Calculated properties

Calculations on zircon-type ZrSiO4 with TASK yield a computed max. energy gap near EF of 5.998 eV and a computed gap between the highest occupied and lowest unoccupied levels of 5.998 eV. Measurements on it find a band gap of 6.5 eV (body-centred tetragonal, approximate). Calculations on MgSe2 (Pnnm, no. 58) with DSH yield a computed max. energy gap near EF of 2.494 eV and a computed gap between the highest occupied and lowest unoccupied levels of 2.494 eV. Calculations on a Se_{P} center in a sheet of LiAlP2S6 (sublattice concentration 1/8) with optB88-vdW yield a computed max. energy gap near EF of 1.043 eV and a computed gap between the highest occupied and lowest unoccupied levels of 0.427 eV. Calculations on a neutral Pd_{i} center in SrPdF6 (R-3, no. 148) (32-atom supercell) with PBEsol yield a computed max. energy gap near EF of 0.598 eV and a computed gap between the highest occupied and lowest unoccupied levels of 0.081 eV. With HISS, we obtain for a two-dimensional (2D) nanosheet of Bi2Sb2S3Se3 a computed max. energy gap near EF of 1.806 eV and a computed gap between the highest occupied and lowest unoccupied levels of 1.806 eV. With DD-RSH-CAM, we obtain for YCuSe2 (P3m1) a computed max. energy gap near EF of 2.144 eV and a computed gap between the highest occupied and lowest unoccupied levels of 2.144 eV. With PBEsol, we obtain for a Ti_{In} center (site 1 of 3) in ScIn3S6 (R3, no. 146) (sublattice concentration 1/12) (remark: doubtful: the moment doesn't fit the electron count, so bands are partly filled on this k-mesh) a computed max. energy gap near EF of 1.121 eV and a computed gap between the highest occupied and lowest unoccupied levels of 0.000 eV. With HSE06, we obtain for a Pb_{Pt} center in 1T-platinum disulphide (P-3m1, no. 164) (sublattice concentration 1/9) a computed max. energy gap near EF of 1.408 eV and a computed gap between the highest occupied and lowest unoccupied levels of 1.408 eV. In the lab, undoped PtS2 (P-3m1) shows a band gap of 0.7 eV (powder, quoted from Hulliger). Calculations on a neutral Mn_{i} center in H4MnO2Br2 (C2/m, no. 12) (36-atom supercell) with optB88-vdW (remark: not the ground state) yield a computed max. energy gap near EF of 1.050 eV and a computed gap between the highest occupied and lowest unoccupied levels of 1.050 eV. Calculations on a neutral V_{Bi} center (site 1 of 2) in Bi3InTe6 (Cmc21, no. 36) (40-atom supercell) with HSE06 yield a computed max. energy gap near EF of 0.899 eV and a computed gap between the highest occupied and lowest unoccupied levels of 0.000 eV. With HSE06, we obtain for a neutral O interstitial in Mg6MnO8 (Fm-3m) (30-atom cell) a computed max. energy gap near EF of 3.312 eV, a computed gap between the highest occupied and lowest unoccupied levels of 3.312 eV, a net spin magnetic moment per cell of 6 μ_B and a maximum spin magnetic moment on a single atom of 2.724 μ_B. Calculations on a Te_{Br} center (3-fold site) in Li2CaBr4 (C2/m, no. 12) (sublattice concentration 1/20) with HSE06 yield a computed max. energy gap near EF of 2.811 eV, a computed gap between the highest occupied and lowest unoccupied levels of 1.747 eV, a net spin magnetic moment per cell of 1 μ_B and a maximum spin magnetic moment on a single atom of 0.507 μ_B. Calculations on a S_{N} center (site 1 of 6) in In5Al3N8 (Pm, no. 6) (sublattice concentration 1/16) with HSE06 yield a computed max. energy gap near EF of 1.699 eV and a computed gap between the highest occupied and lowest unoccupied levels of 0.000 eV. With HSE06, we obtain for a Rb_{Ba} center in K2BaBiH (P2/m, no. 10) (sublattice concentration 1/6) a computed max. energy gap near EF of 1.148 eV and a computed gap between the highest occupied and lowest unoccupied levels of 0.000 eV. With r2SCAN0, we obtain for SrSnS2 (Pmc21) a computed max. energy gap near EF of 1.120 eV and a computed gap between the highest occupied and lowest unoccupied levels of 1.120 eV. Calculations on Si substituting for B in AlBN2 (P3m1) (1 in 9) with PBE0@PBE yield a computed max. energy gap near EF of 2.985 eV, a computed gap between the highest occupied and lowest unoccupied levels of 2.197 eV, a net spin magnetic moment per cell of 1 μ_B and a maximum spin magnetic moment on a single atom of 0.121 μ_B. With N12-SX, we obtain for In3GaAl2P6 (Cm) a computed max. energy gap near EF of 2.317 eV and a computed gap between the highest occupied and lowest unoccupied levels of 2.317 eV. Calculations on a S_{Te} center (next to 6 Pb) in Pb3SnSeTe3 (P4mm, no. 99) (sublattice concentration 1/12) with r2SCAN yield a computed max. energy gap near EF of 0.202 eV and a computed gap between the highest occupied and lowest unoccupied levels of 0.202 eV. With revM06, we obtain for hexagonal perovskite Ba5Nb4O15 a computed max. energy gap near EF of 6.182 eV and a computed gap between the highest occupied and lowest unoccupied levels of 6.182 eV. Experiment gives it a band gap of 3.85 eV (layered perovskite). Calculations on Ga2Al3N5 (I-4m2, no. 119) with HSE06 yield a computed max. energy gap near EF of 4.274 eV and a computed gap between the highest occupied and lowest unoccupied levels of 4.274 eV. Experimentally, Ga2Al3N5 (alloy, P63mc) has a band gap of 5.0 eV (film, 10 K, band-edge photoluminescence peak). Calculations on PdSi3P4 (I-42m, no. 121) with TM yield a computed max. energy gap near EF of 0.314 eV and a computed gap between the highest occupied and lowest unoccupied levels of 0.314 eV. Calculations on an Ag_{Cd} center in copper cadmium germanium selenide (Pc, no. 7) (sublattice concentration 1/4) with HSE06 yield a computed max. energy gap near EF of 0.945 eV and a computed gap between the highest occupied and lowest unoccupied levels of 0.000 eV. Experimentally, undoped Cu2CdGeSe4 (tetragonal stannite, I-42m) has a band gap of 1.2 eV (single crystal, 300 K, optical absorption). With revPBE0, we obtain for a neutral V_{Br} center (next to 1 Cd and 2 Sn) in Cd2SnBr6 (C2/m, no. 12) (36-atom supercell) (remark: doubtful) a computed max. energy gap near EF of 1.640 eV. With r2SCAN+SOC, we obtain for GaAl2As2Sb (P1, no. 1) a computed max. energy gap near EF of 0.297 eV and a computed gap between the highest occupied and lowest unoccupied levels of 0.297 eV.